Calculated properties

zinc-blende mercuric telluride, -1.5% uniaxial strain along [110]
functional: r2SCAN
V/N: 35.4 Å³ per atom
observed: unstrained HgTe (F-43m): volume = 33.70 Å³/atom (diffraction)